Computed values

## rhombohedral PbCdSeTe (R3m, No. 160), -1.2% biaxial strain parallel to (10-10)
PBE results
lattice constant c: 21.03 Å
density: 7.552 g/cm³
mean distance to the nearest neighbour: 2.981 Å
shortest distance from Te to its first shell of neighbours: 3.028 Å
longest distance from Te to its first shell of neighbours: 3.242 Å
strain normal to the (10-10) plane: 1.271 %

## gamma-AlH3, +2% uniaxial deformation along [100]
HSE06@PBE results
computed smallest direct gap: 4.388 eV
observed: unstrained AlH3 (R-3c): optical gap 3.72 eV (powder, UV-vis diffuse reflectance absorption edge)

## monoclinic AgMgBO3 (C2/c, No. 15), lattice fixed to that of NaMgBO3
LDA results
hole mass (harmonic mean over directions): 1.309 m_e

## trigonal Sn4CuAu3 (P-3m1, No. 164), -2% biaxial strain parallel to (0001)
PW91 results
density of states at the Fermi level: 0.353 states/eV per atom